Simulation summary

Na2O (Pnma), +3% axial strain along [100] at fixed cross-section / DFT-LDA / effective mass of electrons 0.27 m_0
Pb2BiNbO6 (Amm2), -2% biaxial strain in the (010) plane / mBJ / effective mass of electrons 0.88 m_0
ordered Cd0.5Zn0.5S (R3m), -1.6% strain applied along the [0001] axis / DFT (PBEsol) / effective mass of electrons 0.14 m_0
ordered Zr0.6Hf0.4O2 (C2/m) / mBJ / effective mass of electrons 1.29 m_0
Rb4SnPtBr12 (P-3m1) / DFT (PBE) / effective mass of electrons 0.59 m_0
Ge4SSe3 (Pm) / GLLB-SC / effective mass of electrons 0.27 m_0
Zn3InGaO6 (R3m) / DFT-LDA / effective mass of electrons 0.11 m_0; vs measured: Zn3InGaO6 (R-3m): electron mass = 0.2 m_e (Seebeck coefficient against carrier density)
cubic BaSnO3 (Pm-3m), +0.5% uniaxial strain along [001] / DFT (r2SCAN) / effective mass of electrons 0.19 m_0; vs measured: BaSnO3 (cubic perovskite, Pm-3m): electron mass = 0.19 m_e (film, 1.6e+19 carriers per cm³, at or below this carrier density)
W2Mo2S3Se5 (P3m1) / DFT-LDA / effective mass of electrons 0.58 m_0
HfZr2TiO8 (Amm2) / DFT (r2SCAN) (remark: doubtful) / effective mass of electrons 2.68 m_0
LiHNb2O6 (R3), at 3 GPa / DFT (PBE) (remark: doubtful) / effective mass of electrons 1.59 m_0
SrZrO3 (Imma) / DFT (PBE) / effective mass of electrons 0.64 m_0
Ge2COS (Cc), under biaxial strain of -1.5% in the (001) plane / DFT (PBE) / effective mass of electrons 0.38 m_0
Sc2GaAl3N6 (C2/m) / DFT (PBE) / effective mass of electrons 0.45 m_0
PbSiS2F2 (Pmn21) / DFT-LDA / effective mass of electrons 1.90 m_0
Ta2NbVO10 (Pm) / DFT (PBEsol) / effective mass of electrons 1.94 m_0